Relaxed structures from a DFT study of Zr on W's site in WSe2 (P63/mmc)

They can include metastable forms and reference structures, such as a clean host or a free molecule. Learned potentials proposed many of the starting structures, and made any amorphous part.

A periodic cell (Se36W17Zr), relaxed in HSE06:
54
Lattice="9.9001 0 0 4.95 8.5737 0 0 0 13.1509" pbc="T T T"
Se 1.735 0.907 1.611
Se 8.166 0.907 1.599
Se 4.954 0.951 1.632
Se 3.3 3.812 1.643
Se 6.61 3.817 1.648
Se 9.902 3.91 1.609
Se 8.265 6.676 1.624
Se 11.546 6.674 1.631
Se 4.957 6.683 1.651
W 3.321 1.889 3.285
W 6.57 1.893 3.284
Zr 9.881 1.899 3.283
W 4.946 4.763 3.284
W 8.249 4.805 3.285
W 11.55 4.791 3.285
W 6.643 7.6 3.284
W 9.896 7.618 3.285
W 13.166 7.6 3.285
Se 4.954 0.952 4.938
Se 3.3 3.812 4.926
Se 6.61 3.816 4.921
Se 4.958 6.683 4.918
Se 8.264 6.676 4.945
Se 11.546 6.674 4.939
Se 1.732 0.907 4.957
Se 8.169 0.907 4.969
Se 9.902 3.909 4.96
Se 3.3 1.901 8.209
Se 6.601 1.902 8.209
Se 9.901 1.903 8.208
Se 4.95 4.761 8.209
Se 8.25 4.76 8.209
Se 11.551 4.761 8.207
Se 6.601 7.62 8.21
Se 9.902 7.62 8.209
Se 13.2 7.619 8.209
W 1.655 0.958 9.861
W 4.955 0.957 9.86
W 8.255 0.958 9.86
W 3.304 3.814 9.859
W 6.605 3.815 9.86
W 9.905 3.814 9.858
W 4.954 6.673 9.859
W 8.255 6.673 9.859
W 11.555 6.672 9.859
Se 3.299 1.906 11.511
Se 6.598 1.905 11.511
Se 9.899 1.907 11.512
Se 4.948 4.764 11.51
Se 8.251 4.764 11.509
Se 11.547 4.765 11.51
Se 6.598 7.623 11.511
Se 9.9 7.623 11.509
Se 13.198 7.623 11.51

A periodic cell (Se36W17Zr, charge -1, net moment 1 μB), relaxed in HSE06:
54
Lattice="9.9001 0 0 4.95 8.5737 0 0 0 13.1509" pbc="T T T"
Se 1.732 0.911 1.598
Se 8.169 0.909 1.593
Se 4.952 0.952 1.626
Se 3.3 3.814 1.644
Se 6.611 3.816 1.647
Se 9.902 3.905 1.601
Se 4.956 6.681 1.649
Se 8.262 6.677 1.627
Se 11.546 6.675 1.626
W 3.324 1.891 3.284
W 6.567 1.892 3.284
Zr 9.888 1.895 3.284
W 4.949 4.763 3.284
W 8.252 4.801 3.285
W 11.548 4.793 3.285
W 6.634 7.603 3.284
W 9.898 7.62 3.284
W 13.168 7.599 3.285
Se 4.952 0.951 4.943
Se 3.3 3.813 4.925
Se 6.611 3.815 4.922
Se 4.957 6.681 4.921
Se 8.262 6.676 4.942
Se 11.547 6.674 4.943
Se 1.732 0.91 4.97
Se 8.17 0.908 4.976
Se 9.903 3.904 4.97
Se 3.3 1.904 8.207
Se 6.6 1.904 8.207
Se 9.9 1.905 8.206
Se 4.95 4.763 8.206
Se 8.25 4.762 8.207
Se 11.55 4.762 8.206
Se 6.6 7.621 8.207
Se 9.9 7.621 8.208
Se 13.2 7.621 8.206
W 1.654 0.958 9.86
W 4.954 0.958 9.86
W 8.255 0.957 9.859
W 3.305 3.815 9.859
W 6.604 3.815 9.86
W 9.905 3.814 9.859
W 4.954 6.672 9.859
W 8.254 6.673 9.859
W 11.555 6.672 9.859
Se 3.299 1.905 11.513
Se 6.6 1.905 11.513
Se 9.9 1.905 11.514
Se 4.949 4.763 11.513
Se 8.25 4.763 11.511
Se 11.549 4.763 11.512
Se 6.599 7.621 11.512
Se 9.9 7.621 11.511
Se 13.2 7.621 11.512

A periodic cell (Se36W17Zr, charge -2), relaxed in HSE06 with forces of up to 0.12 eV/Å left:
54
Lattice="9.9001 0 0 4.95 8.5737 0 0 0 13.1509" pbc="T T T"
Se 1.725 0.912 1.573
Se 4.953 0.948 1.605
Se 8.175 0.91 1.573
Se 3.295 3.808 1.637
Se 6.606 3.811 1.634
Se 9.902 3.896 1.574
Se 4.953 6.675 1.636
Se 8.255 6.672 1.625
Se 11.547 6.674 1.609
W 3.325 1.878 3.272
W 6.564 1.887 3.272
Zr 9.89 1.895 3.274
W 4.948 4.761 3.272
W 8.252 4.782 3.273
W 11.54 4.793 3.272
W 6.62 7.609 3.274
W 9.901 7.621 3.272
W 13.169 7.598 3.273
Se 4.954 0.947 4.939
Se 3.295 3.808 4.907
Se 6.606 3.81 4.91
Se 4.952 6.673 4.912
Se 8.257 6.672 4.921
Se 11.547 6.674 4.935
Se 1.726 0.913 4.973
Se 8.175 0.909 4.973
Se 9.904 3.893 4.972
Se 3.3 1.905 8.195
Se 6.6 1.905 8.195
Se 9.9 1.905 8.192
Se 4.95 4.763 8.193
Se 8.249 4.762 8.195
Se 11.55 4.762 8.194
Se 6.599 7.62 8.195
Se 9.899 7.621 8.195
Se 13.201 7.621 8.194
W 1.654 0.956 9.848
W 4.954 0.957 9.85
W 8.255 0.956 9.849
W 3.305 3.814 9.849
W 6.603 3.814 9.849
W 9.905 3.814 9.849
W 4.954 6.67 9.849
W 8.253 6.671 9.849
W 11.555 6.671 9.849
Se 3.299 1.903 11.504
Se 6.601 1.904 11.504
Se 9.901 1.904 11.505
Se 4.95 4.761 11.506
Se 8.25 4.761 11.503
Se 11.55 4.762 11.503
Se 6.6 7.62 11.503
Se 9.9 7.619 11.503
Se 13.201 7.62 11.503

A periodic cell (Se36W17Zr, charge +2), relaxed in HSE06 with forces of up to 0.12 eV/Å left:
54
Lattice="9.9001 0 0 4.95 8.5737 0 0 0 13.1509" pbc="T T T"
Se 1.728 0.887 1.573
Se 4.933 0.95 1.604
Se 8.161 0.895 1.594
Se 3.321 3.815 1.615
Se 6.622 3.804 1.622
Se 9.883 3.907 1.584
Se 11.533 6.65 1.603
Se 4.96 6.689 1.617
Se 8.28 6.683 1.563
W 3.305 1.911 3.259
W 6.535 1.885 3.265
Zr 9.918 1.898 3.262
W 4.97 4.776 3.26
W 11.558 4.761 3.258
W 8.237 4.857 3.262
W 6.671 7.557 3.256
W 9.887 7.615 3.259
W 13.151 7.569 3.253
Se 1.731 0.888 4.948
Se 4.926 0.949 4.917
Se 8.155 0.9 4.928
Se 3.315 3.825 4.904
Se 6.623 3.81 4.902
Se 9.882 3.909 4.939
Se 4.955 6.691 4.9
Se 11.536 6.657 4.915
Se 8.276 6.691 4.957
Se 3.301 1.902 8.216
Se 6.598 1.9 8.216
Se 9.899 1.901 8.215
Se 4.951 4.758 8.218
Se 8.251 4.76 8.215
Se 11.548 4.757 8.213
Se 6.6 7.617 8.216
Se 9.9 7.62 8.219
Se 13.201 7.62 8.214
W 1.656 0.956 9.863
W 4.953 0.959 9.866
W 8.255 0.957 9.862
W 3.304 3.815 9.863
W 6.608 3.812 9.863
W 9.905 3.816 9.862
W 4.954 6.676 9.863
W 8.255 6.673 9.863
W 11.557 6.67 9.86
Se 3.294 1.905 11.51
Se 6.601 1.905 11.509
Se 9.897 1.905 11.507
Se 4.947 4.765 11.505
Se 8.248 4.763 11.506
Se 11.548 4.764 11.507
Se 6.599 7.622 11.508
Se 9.9 7.62 11.504
Se 13.195 7.621 11.507

A periodic cell (Se36W17Zr, charge +2), relaxed in HSE06 with forces of up to 0.17 eV/Å left:
54
Lattice="9.9001 0 0 4.95 8.5737 0 0 0 13.1509" pbc="T T T"
Se 1.742 0.89 1.586
Se 4.952 0.938 1.587
Se 8.164 0.902 1.589
Se 3.288 3.802 1.634
Se 6.611 3.811 1.632
Se 9.893 3.915 1.592
Se 4.956 6.681 1.63
Se 8.274 6.679 1.566
Se 11.534 6.68 1.589
W 3.363 1.871 3.268
W 6.537 1.877 3.268
Zr 9.906 1.886 3.268
W 4.938 4.761 3.265
W 8.234 4.847 3.27
W 11.535 4.833 3.267
W 6.675 7.55 3.266
W 9.887 7.616 3.267
W 13.144 7.582 3.268
Se 4.952 0.939 4.949
Se 8.163 0.903 4.948
Se 3.287 3.805 4.9
Se 6.607 3.811 4.904
Se 9.894 3.916 4.946
Se 4.954 6.682 4.903
Se 11.535 6.682 4.947
Se 1.745 0.889 4.95
Se 8.273 6.679 4.97
Se 3.299 1.904 8.208
Se 6.599 1.903 8.208
Se 9.899 1.903 8.207
Se 4.949 4.761 8.208
Se 8.249 4.762 8.209
Se 11.548 4.761 8.207
Se 6.598 7.619 8.209
Se 9.9 7.62 8.211
Se 13.199 7.621 8.208
W 1.657 0.956 9.854
W 4.953 0.958 9.855
W 8.256 0.96 9.854
W 3.305 3.817 9.854
W 6.607 3.813 9.854
W 9.904 3.813 9.854
W 4.953 6.672 9.854
W 8.254 6.675 9.855
W 11.559 6.67 9.854
Se 3.298 1.905 11.5
Se 6.599 1.904 11.5
Se 9.9 1.903 11.501
Se 4.949 4.761 11.499
Se 8.249 4.761 11.498
Se 11.548 4.761 11.5
Se 6.598 7.62 11.499
Se 9.902 7.619 11.497
Se 13.199 7.621 11.499

A periodic cell (Se36W17Zr), relaxed in HSE06 with forces of up to 0.17 eV/Å left:
54
Lattice="9.9001 0 0 4.95 8.5737 0 0 0 13.1509" pbc="T T T"
Se 1.733 0.904 1.593
Se 8.167 0.906 1.61
Se 4.932 0.953 1.615
Se 3.317 3.824 1.628
Se 6.619 3.811 1.65
Se 9.896 3.907 1.594
Se 8.277 6.686 1.616
Se 11.533 6.656 1.611
Se 4.954 6.69 1.654
W 3.317 1.926 3.284
W 6.526 1.871 3.285
Zr 9.923 1.915 3.285
W 4.963 4.766 3.284
W 8.258 4.829 3.284
W 11.57 4.769 3.285
W 6.66 7.593 3.284
W 9.912 7.625 3.284
W 13.121 7.576 3.284
Se 3.318 3.823 4.941
Se 6.619 3.81 4.918
Se 4.954 6.689 4.914
Se 1.733 0.903 4.975
Se 8.168 0.905 4.958
Se 4.932 0.952 4.953
Se 9.897 3.906 4.975
Se 8.277 6.686 4.952
Se 11.534 6.655 4.958
Se 3.299 1.905 8.21
Se 6.598 1.904 8.209
Se 9.899 1.904 8.207
Se 4.951 4.763 8.208
Se 8.248 4.762 8.21
Se 11.549 4.761 8.21
Se 6.599 7.62 8.21
Se 9.899 7.621 8.21
Se 13.199 7.62 8.21
W 1.653 0.957 9.86
W 4.954 0.957 9.86
W 8.254 0.957 9.86
W 3.305 3.815 9.86
W 6.604 3.815 9.86
W 9.904 3.813 9.86
W 4.954 6.672 9.86
W 8.253 6.672 9.86
W 11.554 6.672 9.859
Se 3.298 1.906 11.51
Se 6.599 1.904 11.51
Se 9.898 1.904 11.512
Se 4.951 4.763 11.511
Se 8.248 4.763 11.51
Se 11.549 4.762 11.509
Se 6.599 7.62 11.51
Se 9.899 7.62 11.51
Se 13.199 7.62 11.51

A periodic cell (Se36W17Zr, charge +1, net moment 1 μB), relaxed in DD-RSH-CAM:
54
Lattice="9.9001 0 0 4.95 8.5737 0 0 0 13.1509" pbc="T T T"
Se 1.741 0.902 1.593
Se 4.96 0.938 1.592
Se 8.17 0.906 1.595
Se 6.612 3.809 1.646
Se 9.903 3.92 1.594
Se 4.954 6.681 1.642
Se 8.272 6.682 1.595
Se 11.538 6.687 1.591
Se 3.288 3.804 1.651
W 3.367 1.863 3.285
W 6.537 1.875 3.288
Zr 9.898 1.904 3.284
W 4.947 4.761 3.285
W 8.238 4.837 3.286
W 11.548 4.844 3.285
W 6.655 7.574 3.282
W 9.902 7.624 3.285
W 13.145 7.58 3.28
Se 3.287 3.808 4.918
Se 6.613 3.811 4.925
Se 4.953 6.68 4.925
Se 1.742 0.904 4.975
Se 4.957 0.937 4.979
Se 8.169 0.909 4.973
Se 9.901 3.919 4.976
Se 8.27 6.686 4.974
Se 11.541 6.689 4.976
Se 3.3 1.904 8.208
Se 6.599 1.903 8.208
Se 9.899 1.903 8.206
Se 4.949 4.761 8.207
Se 8.249 4.761 8.207
Se 11.549 4.76 8.206
Se 6.599 7.619 8.208
Se 9.899 7.62 8.21
Se 13.201 7.621 8.207
W 1.655 0.957 9.86
W 4.954 0.959 9.861
W 8.255 0.958 9.859
W 3.304 3.815 9.859
W 6.605 3.815 9.859
W 9.905 3.815 9.859
W 4.955 6.673 9.86
W 8.253 6.672 9.859
W 11.556 6.672 9.858
Se 3.297 1.905 11.513
Se 6.601 1.906 11.512
Se 9.898 1.905 11.513
Se 4.948 4.763 11.512
Se 8.248 4.763 11.511
Se 11.549 4.764 11.511
Se 6.599 7.621 11.512
Se 9.899 7.62 11.509
Se 13.198 7.621 11.511

A periodic cell (Se36W17Zr), relaxed in DD-RSH-CAM:
54
Lattice="9.9001 0 0 4.95 8.5737 0 0 0 13.1509" pbc="T T T"
Se 1.736 0.906 1.607
Se 8.166 0.907 1.595
Se 4.952 0.952 1.629
Se 3.301 3.814 1.637
Se 6.612 3.816 1.643
Se 9.901 3.911 1.607
Se 4.957 6.683 1.646
Se 8.266 6.678 1.617
Se 11.546 6.674 1.627
W 3.322 1.894 3.285
W 6.567 1.893 3.284
Zr 9.883 1.895 3.284
W 4.946 4.762 3.284
W 8.246 4.81 3.285
W 11.553 4.79 3.284
W 6.643 7.594 3.284
W 9.896 7.618 3.285
W 13.165 7.597 3.285
Se 4.953 0.952 4.94
Se 3.301 3.814 4.932
Se 6.611 3.816 4.925
Se 4.958 6.683 4.923
Se 11.546 6.673 4.942
Se 1.735 0.905 4.961
Se 8.167 0.906 4.973
Se 9.902 3.911 4.962
Se 8.266 6.677 4.952
Se 3.299 1.902 8.205
Se 6.6 1.903 8.205
Se 9.9 1.903 8.204
Se 4.949 4.761 8.205
Se 8.25 4.76 8.205
Se 11.55 4.761 8.204
Se 6.601 7.62 8.206
Se 9.901 7.62 8.205
Se 13.199 7.619 8.205
W 1.655 0.958 9.861
W 4.955 0.958 9.86
W 8.255 0.958 9.86
W 3.304 3.815 9.86
W 6.604 3.815 9.86
W 9.905 3.814 9.858
W 4.955 6.673 9.859
W 8.255 6.673 9.859
W 11.555 6.673 9.859
Se 3.299 1.905 11.515
Se 6.598 1.905 11.515
Se 9.899 1.906 11.515
Se 4.948 4.763 11.514
Se 8.25 4.764 11.513
Se 11.547 4.764 11.514
Se 6.598 7.622 11.514
Se 9.9 7.622 11.514
Se 13.199 7.622 11.514

A periodic cell (Se36W17Zr, charge -1, net moment 1 μB), relaxed in DD-RSH-CAM:
54
Lattice="9.9001 0 0 4.95 8.5737 0 0 0 13.1509" pbc="T T T"
Se 1.732 0.911 1.598
Se 8.169 0.909 1.592
Se 4.952 0.952 1.626
Se 3.3 3.814 1.644
Se 6.611 3.816 1.647
Se 9.902 3.905 1.6
Se 4.956 6.681 1.648
Se 8.262 6.677 1.626
Se 11.546 6.675 1.626
W 3.324 1.891 3.284
W 6.567 1.892 3.284
Zr 9.889 1.895 3.284
W 4.949 4.763 3.284
W 8.252 4.801 3.285
W 11.549 4.793 3.285
W 6.635 7.603 3.284
W 9.898 7.62 3.284
W 13.169 7.599 3.285
Se 4.953 0.951 4.944
Se 3.301 3.814 4.925
Se 6.611 3.815 4.922
Se 4.957 6.681 4.921
Se 8.262 6.677 4.943
Se 11.547 6.674 4.944
Se 1.732 0.91 4.97
Se 8.171 0.908 4.977
Se 9.903 3.904 4.97
Se 3.3 1.904 8.206
Se 6.6 1.904 8.207
Se 9.9 1.904 8.205
Se 4.949 4.763 8.206
Se 8.249 4.762 8.207
Se 11.549 4.762 8.206
Se 6.599 7.621 8.207
Se 9.9 7.621 8.207
Se 13.199 7.621 8.206
W 1.654 0.957 9.86
W 4.954 0.958 9.86
W 8.255 0.957 9.859
W 3.304 3.815 9.859
W 6.603 3.815 9.86
W 9.905 3.814 9.859
W 4.954 6.672 9.859
W 8.254 6.672 9.859
W 11.555 6.672 9.859
Se 3.299 1.905 11.513
Se 6.6 1.905 11.513
Se 9.899 1.905 11.514
Se 4.949 4.763 11.513
Se 8.25 4.763 11.512
Se 11.549 4.763 11.512
Se 6.599 7.621 11.512
Se 9.9 7.621 11.512
Se 13.199 7.621 11.512

A periodic cell (Se36W17Zr, charge -2), relaxed in DD-RSH-CAM:
54
Lattice="9.9001 0 0 4.95 8.5737 0 0 0 13.1509" pbc="T T T"
Se 1.725 0.912 1.573
Se 4.953 0.949 1.605
Se 8.175 0.911 1.573
Se 3.295 3.808 1.637
Se 6.606 3.811 1.634
Se 9.902 3.896 1.574
Se 4.953 6.675 1.635
Se 8.255 6.672 1.625
Se 11.547 6.675 1.609
W 3.326 1.879 3.272
W 6.565 1.887 3.272
Zr 9.89 1.895 3.274
W 4.948 4.761 3.272
W 8.253 4.783 3.273
W 11.54 4.793 3.272
W 6.62 7.609 3.274
W 9.901 7.621 3.272
W 13.17 7.598 3.273
Se 4.954 0.947 4.939
Se 3.295 3.808 4.908
Se 6.606 3.81 4.911
Se 4.953 6.673 4.912
Se 8.257 6.672 4.921
Se 11.547 6.674 4.935
Se 1.726 0.913 4.973
Se 8.176 0.909 4.973
Se 9.904 3.893 4.972
Se 3.3 1.905 8.194
Se 6.6 1.905 8.195
Se 9.9 1.905 8.192
Se 4.949 4.763 8.192
Se 8.249 4.762 8.194
Se 11.55 4.762 8.194
Se 6.598 7.62 8.194
Se 9.899 7.621 8.195
Se 13.2 7.621 8.194
W 1.654 0.956 9.848
W 4.954 0.957 9.85
W 8.255 0.956 9.849
W 3.305 3.814 9.849
W 6.602 3.814 9.849
W 9.905 3.814 9.849
W 4.954 6.67 9.849
W 8.253 6.671 9.849
W 11.555 6.671 9.849
Se 3.299 1.903 11.505
Se 6.601 1.903 11.505
Se 9.9 1.904 11.505
Se 4.95 4.761 11.506
Se 8.25 4.761 11.503
Se 11.55 4.762 11.504
Se 6.599 7.62 11.503
Se 9.9 7.619 11.503
Se 13.2 7.62 11.504

A periodic cell (Se36W17Zr, charge +2), relaxed in DD-RSH-CAM:
54
Lattice="9.9001 0 0 4.95 8.5737 0 0 0 13.1509" pbc="T T T"
Se 1.727 0.888 1.567
Se 8.163 0.895 1.586
Se 4.935 0.951 1.602
Se 3.32 3.815 1.611
Se 6.621 3.805 1.616
Se 9.884 3.906 1.578
Se 4.96 6.688 1.611
Se 8.28 6.682 1.561
Se 11.534 6.651 1.6
W 3.304 1.909 3.259
W 6.54 1.886 3.264
Zr 9.915 1.896 3.262
W 4.969 4.775 3.259
W 11.556 4.761 3.258
W 8.237 4.851 3.262
W 6.667 7.56 3.255
W 9.887 7.615 3.259
W 13.154 7.573 3.253
Se 8.156 0.901 4.937
Se 4.928 0.951 4.92
Se 3.314 3.825 4.908
Se 6.622 3.81 4.907
Se 9.883 3.909 4.945
Se 4.956 6.69 4.905
Se 11.539 6.658 4.918
Se 1.73 0.889 4.954
Se 8.275 6.69 4.958
Se 3.301 1.902 8.212
Se 6.598 1.899 8.211
Se 9.899 1.9 8.211
Se 4.95 4.758 8.214
Se 8.251 4.76 8.211
Se 11.548 4.756 8.208
Se 6.6 7.617 8.212
Se 9.899 7.619 8.215
Se 13.201 7.62 8.21
W 1.656 0.956 9.863
W 4.953 0.96 9.866
W 8.255 0.957 9.862
W 3.304 3.815 9.863
W 6.608 3.812 9.863
W 9.905 3.816 9.862
W 4.954 6.676 9.863
W 8.255 6.673 9.863
W 11.557 6.669 9.86
Se 3.294 1.905 11.514
Se 6.601 1.905 11.514
Se 9.896 1.905 11.511
Se 4.947 4.764 11.509
Se 8.248 4.763 11.511
Se 11.548 4.764 11.511
Se 6.599 7.622 11.512
Se 9.899 7.62 11.508
Se 13.195 7.622 11.511

A periodic cell (Se36W17Zr, net moment 2 μB), relaxed in DD-RSH-CAM with forces of up to 0.12 eV/Å left:
54
Lattice="9.9001 0 0 4.95 8.5737 0 0 0 13.1509" pbc="T T T"
Se 1.73 0.906 1.591
Se 8.171 0.908 1.599
Se 4.944 0.952 1.624
Se 3.31 3.821 1.636
Se 6.61 3.816 1.639
Se 9.899 3.902 1.586
Se 4.957 6.691 1.646
Se 8.273 6.675 1.615
Se 11.539 6.665 1.617
W 3.318 1.911 3.285
W 6.551 1.895 3.285
Zr 9.901 1.907 3.285
W 4.957 4.773 3.284
W 8.255 4.801 3.284
W 11.548 4.778 3.284
W 6.658 7.596 3.284
W 9.902 7.618 3.285
W 13.147 7.587 3.284
Se 4.944 0.951 4.945
Se 3.31 3.821 4.933
Se 6.611 3.816 4.93
Se 4.957 6.691 4.922
Se 1.731 0.906 4.977
Se 8.171 0.908 4.97
Se 9.899 3.902 4.982
Se 8.273 6.675 4.954
Se 11.54 6.665 4.952
Se 3.3 1.904 8.205
Se 6.599 1.904 8.205
Se 9.899 1.903 8.204
Se 4.949 4.762 8.204
Se 8.25 4.761 8.205
Se 11.549 4.761 8.205
Se 6.599 7.62 8.206
Se 9.899 7.62 8.206
Se 13.2 7.62 8.205
W 1.654 0.957 9.86
W 4.954 0.958 9.86
W 8.255 0.957 9.86
W 3.305 3.815 9.86
W 6.604 3.815 9.859
W 9.905 3.814 9.859
W 4.954 6.673 9.859
W 8.254 6.672 9.86
W 11.555 6.672 9.859
Se 3.298 1.905 11.515
Se 6.599 1.905 11.514
Se 9.898 1.905 11.515
Se 4.949 4.763 11.515
Se 8.249 4.763 11.513
Se 11.549 4.763 11.513
Se 6.599 7.621 11.514
Se 9.899 7.62 11.513
Se 13.198 7.621 11.514
